First-principles data

crystal, symmetry, functional, result, experiment
Gd2S3-type yttrium oxide, -, r2SCANh, computed direct gap Eg^dir 4.13 eV; computed Eg^SOC 4.12 eV; ρ 5.89 g/cm³; ΔE vs. competing phases 104 meV/atom, "Y2O3 (Ia-3): band gap 5.6 eV (approximate value); Y2O3 (bcc, Ia-3): density 5.03 g/cm³"
SbSe3, P-1, r2SCAN+rVV10, computed direct gap Eg^dir 1.08 eV, -
CaMnO₂ (calcium manganese oxide), I4̄2d, HSE06 hybrid DFT, computed direct gap Eg^dir 3.20 eV, -
TiTeF₈, P2₁/c, r2SCAN+rVV10, computed direct gap Eg^dir 4.38 eV, -
Co₂MnSiO₆, P1̄, r2SCAN+U, computed direct gap Eg^dir 0.91 eV, -
CsGeI₃ (cesium germanium iodide), P2₁2₁2₁, HSE06 hybrid DFT, computed direct gap Eg^dir 3.46 eV, CsGeI3 (R3m): band gap 1.6 eV
GaGeRuO₆, P4₂nm, HSE06 hybrid DFT, computed direct gap Eg^dir 1.78 eV, -
ScBe₄C₂N, P2₁/m, HSE06 hybrid DFT, computed direct gap Eg^dir 1.32 eV, -
Au₂Hf₂O₅ (gold hafnium oxide), P4/mbm, r2SCAN meta-GGA, computed direct gap Eg^dir 1.67 eV, -
TiTcO₄ (titanium technetium oxide), I4₁md, r2SCAN+U, computed direct gap Eg^dir 0.57 eV, -
LiZnAsSe₄, I4̄, HSEsol, computed direct gap Eg^dir 2.44 eV; computed Eg^SOC 1.99 eV; ρ 4.38 g/cm³; ΔE vs. competing phases 68 meV/atom, -
Be₃B₂C, Pnma, HSE06 hybrid DFT, computed direct gap Eg^dir 1.08 eV, -
B₂O₃ (boron oxide), P6₁, r2SCAN meta-GGA, computed direct gap Eg^dir 8.31 eV, -
BiNbReO₆ (bismuth niobium rhenium oxide), R3, HSE06 hybrid DFT, computed direct gap Eg^dir 1.88 eV; ρ 7.72 g/cm³; ΔE vs. competing phases 144 meV/atom, -
Na₂Ni₃Mn₂Sn₂O₁₀, P1̄, PBE0, computed direct gap Eg^dir 4.06 eV; ρ 5.72 g/cm³; ΔE vs. competing phases 39 meV/atom, -
GeSe (germanium selenide), Pmn2₁, HSE06 hybrid DFT, computed direct gap Eg^dir 0.89 eV; computed Eg^SOC 0.78 eV, "GeSe (Pnma): band gap 1.0 eV (single crystal, optical absorption); GeSe (orthorhombic layered, Pnma): smallest direct gap 1.21 eV (300 K, photoreflectance)"